First-principles data

crystal  space group  case  method  remark  result  experiment
Sc3Ni3Al  Cmcm  -  r²SCAN  -  density 4.96 g/cm³; energy above competing phases 29 meV/atom; cohesive energy 4.76 eV/atom; states at Fermi level 0.57 per eV per atom  -
MgCd2S3  Imm2  -  r2SCAN+rVV10  -  bulk modulus 62 GPa  -
ordered Ba0.2Sr0.8O  R-3m  -  r2SCAN+rVV10  -  shear modulus 55 GPa; Young's modulus 138 GPa  -
Al2S3  Imm2  -  r2SCAN+rVV10  -  computed band gap 2.34 eV  Al2S3 (wurtzite): band gap 4.1 eV (298 K)
NaGaH3  P2_1/c  -  r²SCAN  -  mass that the first step gives off as H2 1.05 %  -
LiUO3  R3c  (01-12)-oriented surface  r²SCAN  may be polar  surface energy 1.03 J/m2  -
Ba2NiWO6  Fm-3m  -  r2SCAN+DMFT at 600 K, paramagnetic  -  largest instantaneous local moment along one axis by DMFT 1.92 μB; paramagnet's largest lasting local moment along one axis by DMFT 1.88 μB; gap of the paramagnet by DMFT 3.6 eV  band gap 3.2 eV (powder, UV-visible diffuse reflectance)
K2PO3F  Pnma  -  HSE06  -  computed least direct gap 6.41 eV  -
ZrW2  Fd-3m  (211) surface  r²SCAN  -  surface energy 3.26 J/m2  -
ZrVGe  I4/mmm  -  r²SCAN  -  shear modulus 85 GPa; Young's modulus 210 GPa  -
pyrochlore Y2Ir2O7  -  no spin  r²SCAN  -  shear modulus 84.2 GPa; Young's modulus 224 GPa  -
hexagonal FeGe  P6/mmm  -  r²SCAN  -  shear modulus 65 GPa; Young's modulus 165 GPa  -